Computed values

Cd2HgSeTe2 [Imm2], (010) surface, 9.2 Å film by LDA → conduction band minimum below the vacuum level 4.39 eV
tetragonal silicon disulfide, (110) surface plane, slab thickness = 8.0 Å by PBEsol+D3(BJ) → IP 6.76 eV
Cs2SiAs2 [Ibam], neutral As-on-Si antisite, 30-atom cell by PBE0@PBE (remark: doubtful) → calculated maximum bandgap in the neighbourhood of the Fermi energy 1.021 eV
ordered Sb₂Se₁.₅Te₁.₅ [C2/m, #12], (010) surface plane, slab thickness = 4.2 Å by PBEsol → average distance from each atom to its closest neighbor 2.638 Å, distance between the top and bottom atomic planes of the slab 3.984 Å, separation of the closest pair of atoms 2.543 Å
InSc₂N₃ [P3m1, #156], (112̄0) surface plane, slab thickness = 6.9 Å by optB88-vdW → conduction band minimum below the vacuum level 3.12 eV
rutile MgF2 [P42/mnm], (001) surface, 6.0 Å film by r²SCAN → calculated bandgap 7.18 eV [measured: bulk MgF2 (P42/mnm): band gap 12.4 eV (reflectance)]
ordered Sn₀.₅Ge₀.₅ [F4̄3m, #216], (110) surface plane, 8.8 Å film with H-terminated surfaces by r²SCAN+rVV10 → conduction band minimum below the vacuum level 3.83 eV
HfSeTe [Cm], sheet, 2 layers by r²SCAN+rVV10 → work function Φ 4.91 eV
TaRu2Al [P4/mmm], (110) surface, 6.5 Å film by PBEsol → γ_surf 2.72 J/m^2
Hg₃SeTe₂ [P3m1, #156], (112̄0) surface plane, slab thickness = 4.5 Å by PBEsol → calculated bandgap 1.26 eV
tantalum pentoxide (Ta₂O₅) [Cmmm, #65], (010) surface plane, slab thickness = 6.5 Å by LDA (remark: doubtful: it includes the strain energy of another functional's geometry) → γ_surf 0.97 J/m^2
ScSnSe2I [I-4m2], (100) surface, 9.0 Å film by PW91 → conduction band minimum below the vacuum level 4.32 eV
MgAl₃ [Cmmm, #65], neutral Mg monovacancy, Al-rich limit, 32-atom supercell by PBEsol → energy of formation 0.89 eV
CoNi₃Si₈ [Pmmm, #47], neutral Co self-interstitial, relative to the pure elements, supercell of 24 atoms by PBE (remark: doubtful: it includes the strain energy of another functional's geometry) → energy of formation 0.50 eV
rock-salt lutetium bismuthide [Fm3̄m, #225], (001) surface plane, slab thickness = 15.5 Å by revPBE → calculated bandgap 0.00 eV [measured: bulk LuBi (Fm-3m): band gap 0 eV (metallic, no gap)]
Fe₄Ni [I4/m, #87] by MACE-MPA-0 (machine-learned potential) → G_Hill 75.91 GPa, isotropic Young's modulus in the Voigt–Reuss–Hill (VRH) scheme 200.1 GPa, second-order elastic constant C11 284.6 GPa, second-order elastic constant C12 104.1 GPa, second-order elastic constant C13 160.7 GPa, second-order elastic constant C33 231.4 GPa
cesium silver bismuth bromide (Cs₂AgBiBr₆) [P4/mmm, #123] by PBEsol → ΔH_f -1.21 eV per atom
SiSe2 [Ibam], neutral Se-on-Si antisite, 36-atom cell, Se-rich by BLYP+D3(BJ) (remark: doubtful: it includes the strain energy of another functional's geometry) → energy of formation 1.91 eV
Al2Ti [Fm-3m], (111) surface, 14.2 Å film by PBEsol (remark: doubtful: the cells may differ in a second way, such as a distortion that only some of them made, so their differences needn't come from the stated change) → DOS near E_F (about ±0.2 eV) 1.141 states/eV per atom
ordered Ge₀.₅Sn₀.₅Si₂N₄ [Pm, #6] by r²SCAN (remark: doubtful: it includes the strain energy of another functional's geometry) → ΔH_f -0.76 eV per atom
beta-Ti₃Au [Pm3̄n, #223], Ag incorporated on the Au sublattice, 1-in-8 replacement by optB86b-vdW (remark: doubtful: it includes the strain energy of another functional's geometry) → substitution energy 1.52 eV
Cd₈Zn₄Se₃S₅Te₄ [P1, #1] by PBEsol → average distance between S and its 4 nearest neighbours 2.486 Å
hexagonal diamond silicon [P6₃/mmc, #194] by rev-vdW-DF2 → volume per atom 20.3 Å³ per atom [measured: Si (Fd-3m): volume 20.02 Å³/atom (300 K, diffraction)]
Cd5S4Se [Imm2], (100) surface, 8.3 Å film by PBEsol → IP 5.94 eV
ScGaAl2P4 [Pm] by PBEsol → calculated bandgap 1.41 eV
rubidium dihydrogen phosphate (RbH₂PO₄) [P2₁/m, #11] by PBEsol (remark: doubtful: it includes the strain energy of another functional's geometry) → ΔH_f -1.91 eV per atom [measured: RbH2PO4 (I-42d): formation enthalpy -1569.7 kJ/mol (298 K)]
WSSe [Cm] by PBE+D3(BJ) → a 12.68 Å, unit-cell parameter b 3.220 Å, unit-cell parameter c 5.572 Å, theoretical density 8.723 g/cm³, average distance from each atom to its closest neighbor 2.447 Å, interaxial angle β in the conventional cell 99.17 degrees
H-phase Ti₂AlC, neutral Ti-on-Al antisite, 32-atom simulation cell by PBEsol → average nearest-neighbor outward relaxation at the defect site 0.003 Å, maximum host-atom displacement 0.033 Å
HfVS₄, 2D sheet by r²SCAN+rVV10 → DOS near E_F (about ±0.4 eV) 0.362 states/eV per atom, spin polarization near the Fermi level 92.62 %, largest on-site spin moment 1.210 μB
ZnGeBr₆ [R3, #146] by PBEsol+D3 → volume per atom 26.6 Å³ per atom
ordered W₀.₅Mo₀.₅Ge₀.₅Si₁.₅ [Cm, #8], As incorporated on the Ge sublattice, 25% As-doped by SCAN → DOS near E_F (about ±0.4 eV) 0.150 states/eV per atom
GeSc₂SeTe₃ [Imm2, #44], (100) surface plane, slab thickness = 14.5 Å by HSE06 → calculated minimum direct band gap 1.271 eV